Simulation summary

| compound | space group | case | functional | remark | V/N [Å³ per atom] | experiment |
|---|---|---|---|---|---|---|
| rock-salt VC | - | - | BEEF-vdW | - | 9.0 | volume 9.14 Å³/atom (diffraction) |
| monoclinic AgRhTi | No. 15 | - | r2SCAN+SOC | - | 15.5 | - |
| tetragonal ordered Sn₀.₅Ge₀.₅S₂ | No. 112 | - | DFT-PBEsol | - | 24.8 | - |
| monoclinic CaS₂ | No. 15 | - | DFT (r2SCAN) | - | 22.3 | - |
| PdSb2 | Pnnm | - | r2SCAN+rVV10 | - | 23.7 | PdSb2 (Pa-3): volume 22.45 Å³/atom (diffraction) |
| hexagonal BaLiSb | No. 194 | - | DFT (LDA) | - | 29.8 | volume 31.22 Å³/atom (293 K, diffraction) |
| monoclinic SbTe₂ | No. 12 | - | BEEF-vdW | - | 36.8 | - |
| rhombohedral Zn₃Be₂SSe₄ | No. 160 | - | DFT (r2SCAN) | - | 19.9 | - |
| tetragonal Mn₂YGe₂ | No. 139 | - | HISS | - | 19.1 | - |
| monoclinic Pb₂La₂S₃OCl₂ | No. 6 | - | DFT-PBEsol | - | 29.3 | - |
| tetragonal ordered Hf₀.₅Zr₀.₅GeO₄ | No. 119 | +3% (100) biaxial strain | DFT (r2SCAN) | - | 12.2 | - |
| trigonal SnAl₂Rh₂ | No. 164 | - | DFT (r2SCAN) | - | 16.7 | - |
| tetragonal AlCuSe₂ | No. 84 | - | rVV10 | - | 26.1 | AlCuSe2 (I-42d): volume 21.54 Å³/atom (diffraction) |
| TiTa2Al4 | I4/mmm | - | EAM (force field) | - | 18.2 | - |
| KBr2 | C2/m | +4.5% biaxial strain in the (100) plane | AM05 | - | 43.3 | - |
| trigonal CsGeAs | No. 156 | - | PET-OMat-S (machine-learned potential) | - | 32.5 | - |
| tetragonal Al₃Co₂Mo | No. 123 | - | PET-OMAD-S (machine-learned potential) | - | 12.4 | - |
| Nb3AlC | Pm-3m | - | OFR2 | - | 15.6 | - |
| orthorhombic RuTa₅ | No. 65 | - | PET-OMat-S (machine-learned potential) | - | 17.4 | - |
| rhombohedral ordered Mg₀.₂₅Cd₀.₇₅S | No. 160 | - | r2SCAN+D3(BJ) | - | 24.3 | - |
| tetragonal W₃Ta | No. 129 | - | SevenNet-0 (machine-learned potential) | - | 16.6 | - |
| orthorhombic AlZnScO₄ | No. 74 | - | DFT (r2SCAN) | - | 10.6 | - |
| AlB2-type TaB₂ | No. 191 | - | hybrid DFT (HSE06) | - | 9.1 | volume 8.93 Å³/atom (diffraction) |
| tetragonal rutile VO₂ | - | +1.5% (110) biaxial strain | HSEsol | - | 9.7 | unstrained VO2 (P42/mnm): volume 9.77 Å³/atom (diffraction) |
| tetragonal AuNi | No. 129 | under 8 GPa pressure | hybrid DFT (HSE06) | doubtful: the cell isn't fully relaxed | 14.0 | - |
| trigonal Ga₂In₄As₃Sb₃ | No. 156 | +1% [11̄00] uniaxial strain | PET-OMat-S (machine-learned potential) | - | 31.3 | - |
| monoclinic Bi₄Au₃AgSr₄ | No. 8 | - | DFT-PBEsol | - | 28.4 | - |
| rhombohedral ordered Mg₀.₄Cd₀.₂Zn₀.₄Se | No. 160 | +0.5% (0001) biaxial strain | PET-OMat-S (machine-learned potential) | - | 26.3 | - |
| PNO | I212121 | -1% biaxial strain in the (010) plane | PET-MAD-S 1.6 (machine-learned potential) | - | 12.2 | - |
| Al2NP | Pmn21 | -2% biaxial strain in the (001) plane | DFT-PBEsol | - | 14.2 | - |
| tetragonal GaZn₃La | No. 107 | - | DFT-PBEsol | - | 18.9 | - |
| CaGeF6 | Fm-3m | - | DFT (LDA) | - | 15.9 | - |